phosphorus oxynitride (PON) (P1) by HSE06 => theoretical least direct gap 6.72 eV
cubic lithium bismuthide by HSE06 (remark: without LO-TO splitting) => top optical phonon 320 cm-1
Bi2Te (P-3m1) by r2SCAN => plasmonic quality −ε1/ε2 at 250 nm 1.30, reflectance at 250 nm 61 %, transmittance of daylight through a film 10 nm thick 8 %, contrast of the reflectance between polarisations at 250 nm 4 points
rutile palladium dioxide by r2SCAN => energy of formation -0.4 eV/atom
La2O2(C4O4) (C2/m) by r2SCAN => electronic permittivity 3.78
RhSbZr (F-43m) by r²SCAN+rVV10 => density 8.48 g/cm³, cohesive energy 6.00 eV/atom
tetragonal bismuth cobaltite by r²SCAN+U => energy of formation -1.3 eV/atom
Ge2PtY (Immm) by r2SCAN => net moment 0.0 μB/atom
hexagonal GST124 (R-3m) by r²SCAN+rVV10 => lowest optical vibration 14 cm⁻¹, highest vibration at Γ, with the longitudinal shift 173 cm⁻¹
ordered K0.5Li1.5Se (Pmn21) by r²SCAN+rVV10 => energy of formation -1.3 eV/atom
GaMg2O6Ta (R3) by r2SCAN => hole mass in the heaviest direction 5.33 mₑ, holes' distance to the next band at their edge 0.17 eV, electrons' least distance to the next band, among the states near their edge 0.88 eV, holes' least distance to the next band, among the states near their edge 0.00 eV, distance from the electrons' edge to the other spin's 0.00 eV, distance from the holes' edge to the other spin's 0.00 eV
tetragonal rubidium hexaiodotellurate by r²SCAN+rVV10 => net moment 0.0 μB/atom
titanium arsenide (TiAs) (P63/mmc) by phonons alone in PBEsol, at 300 K => mean free path of electrons at 300 K 8.2 nm
ordered InI0.75Cl0.25 (Pm) by r²SCAN+rVV10 => theoretical least direct gap 1.48 eV
Po3RbScZn (Cmcm) by r²SCAN+rVV10 => net moment 0.0 μB/atom
cesium telluride (Cs2Te) (Pnma) by HSE06+D3 => energy of formation -1.2 eV/atom; vs experiment: formation enthalpy = -363 kJ/mol (at 298.15 K, by solution calorimetry)